At the r2SCAN+U level, CoMgAs2O7 (P2_1/c) shows a largest local moment of 2.57 μ_B, a magnetization of 0.00 T and a lowest energy among non-FM spin configurations, referenced to FM of -1 meV per magnetic atom.
At the r²SCAN level, double perovskite Ba2MgWO6 (Fm-3m) shows an incompressibility of 135 GPa. Experiment gives it a bulk modulus of 137 GPa (powder, high-pressure equation of state).
At the r2SCAN+rVV10 level, TiZr3Ca4O12 (I4mm) shows an atomic volume of 13.5 Å³/atom.
At the a learned potential, on slabs that it relaxed and DFT didn't level, calcium magnesium nitride (P-3m1) shows an area-weighted surface energy of the Wulff shape (MLIP-relaxed slabs, no DFT relaxation) of 1.08 J m⁻², a fractional contribution of the dominant facet family to the Wulff surface area, using MLFF-relaxed rather than DFT-relaxed slabs of 78 %, a flatness of the Wulff polyhedron based on surface slabs relaxed only with a machine-learned force field of 1.17, an equilibrium crystal shape (ECS) elongation from MLFF-relaxed slabs without DFT relaxation of 1 and a Wulff shape sphericity (MLIP-relaxed slabs, no DFT relaxation) of 0.842.
At the LDA level, Hf5ScN5 (C2/m) shows a magnetic moment per atom of 0.00 μB per atom.
According to r²SCAN, Ti2GeC MAX phase (P6_3/mmc) has a volumetric mass density of 5.63 g/cm^3, a decomposition energy ΔEd (compound minus competing phases) of -3 meV/atom, an atomisation energy per atom of 6.10 eV atom⁻¹ and a density of states at the Fermi level of 0.39 per eV per atom. As measured, it has a density of 5.68 g/cm³ (theoretical density from lattice parameters).
According to r2SCANh, Mg16Ga8SbP7N32 (Cm) has a magnetic moment per atom of 0.00 μB per atom.
At the HSE06 level, SnBa8Ge7O24 (P1) shows an enthalpy of formation of -2.32 eV atom⁻¹.
At the r2SCAN+rVV10 level, Pt2KTe3 (R-3m) shows an enthalpy of formation of -0.64 eV atom⁻¹.
At the r2SCAN+rVV10 level, In2Li2SiSe6 (Cc) shows an atomic volume of 25.2 Å³/atom. When it is measured, the volume is 25.07 Å³/atom (296 K, diffraction).
At the a hydrogen-like model (on r2SCAN's band mass) level, an antimony substitutional on tin (Sb_Sn) in SnIn2O5 (Pnma) (remark: a hydrogen-like estimate) shows a HSE06 donor ionization energy of 0.01 eV and a deepest defect transition level measured from the nearer of the VBM and CBM (HSE06) of 0.01 eV.
According to PBEsol, a (001)-oriented surface of PtBa2Sb2 (C2/m) has an E_surf of 0.40 J m⁻².
According to r2SCAN+U with 4 eV on Fe, a (10-1)-oriented surface of iron(II) oxide (C2/c) (on: cation, u: Fe 4) has an energy of adsorption of CO at a metal or metalloid ion site of -0.32 eV, an energy of adsorption of H2O at a metal or metalloid ion site of -0.49 eV and a relative energy of adsorption ΔEad(CO) − ΔEad(H2O) at a surface metal or metalloid ion of 0.17 eV.
At the r²SCAN level, FeHf2Ge2 (C2/m) shows a largest local moment of 2.05 μ_B, a magnetization of 0.00 T, a spin polarization ratio at the Fermi energy (absolute value) of 0.00 % and a lowest energy among non-FM spin configurations, referenced to FM of -86 meV per magnetic atom.
According to r²SCAN, Pd3Mg (Imm2) has an incompressibility of 142 GPa.
According to r2SCAN+rVV10, In2GeS (I-42d) has a magnetic moment per atom of 0.00 μB per atom.
According to r²SCAN, interstitial chlorine (Cl_i) in TaHfC2 (R-3m) (remark: with one C atom pushed out of its site, with the framework broken) has an E_bind (single Cl interstitial) of -6.42 eV.
At the r2SCANh level, Ge5Si11 (P1) shows a calculated smallest direct band-gap energy Eg,dir of 1.48 eV, a volumetric mass density of 3.36 g/cm^3 and a decomposition energy ΔEd (compound minus competing phases) of 7 meV/atom.
At the r²SCAN level, Tl3GeTe3 (P-1) shows a magnetic moment per atom of 0.00 μB per atom.
According to r²SCAN, Ga3In28ScO48 (P-1) has an atomic volume of 12.8 Å³/atom.
According to HSE06, PbCa3Se4 (R-3m) has an atomic volume of 27.1 Å³/atom.
According to r²SCAN, a (20-23)-oriented surface of Ti4GeN3 (P6_3/mmc) has an E_surf of 1.89 J m⁻².
At the r²SCAN level, YHfAs2 (R-3m) shows a volumetric mass density of 7.92 g/cm^3, a decomposition energy ΔEd (compound minus competing phases) of 19 meV/atom, an atomisation energy per atom of 5.52 eV atom⁻¹ and a density of states at the Fermi level of 0.38 per eV per atom.
At the r²SCAN level, a (212)-oriented surface of Fe13Ge2 (P-1) shows an E_vac − EF of 4.67 eV.
According to r²SCAN, a (111)-oriented surface of RhNi2Zr (P4/mmm) has an E_vac − EF of 4.51 eV.
According to r²SCAN, alpha-barium pentafluoroaluminate has a volumetric mass density of 4.59 g/cm^3, a decomposition energy ΔEd (compound minus competing phases) of -6 meV/atom and an atomisation energy per atom of 5.50 eV atom⁻¹. In the lab, it shows a density of 4.53 g/cm³ (α, orthorhombic, powder).
According to r2SCAN+rVV10, a (110)-oriented surface of RuZn3Hg8Te12 (P1) has an E_surf of 0.36 J m⁻².
At the r²SCAN level, Mo2Nb3Ta2 (R-3m) shows an enthalpy of formation of -0.11 eV atom⁻¹.
At the RPBE level, the (100) surface of Sr3InO (Pm-3m) shows an adsorption energy of intact N2 (RPBE) of -0.25 eV.
At the r2SCAN+rVV10 level, Sc4Te5S (C2/m) shows an enthalpy of formation of -1.46 eV atom⁻¹.
At the r²SCAN level, a (0001)-oriented surface of Ga2CaH2 (P-3m1) shows an E_surf of 0.68 J m⁻².
According to RPBE, a (011)-oriented surface of orthorhombic triiron boride (remark: on (011), nearest to Fe) has an Ea(H2(g) dissociative adsorption, RPBE) of 0.03 eV and a RPBE energy of the H2 dissociation transition state relative to the gas-phase molecule and clean surface of 0.03 eV.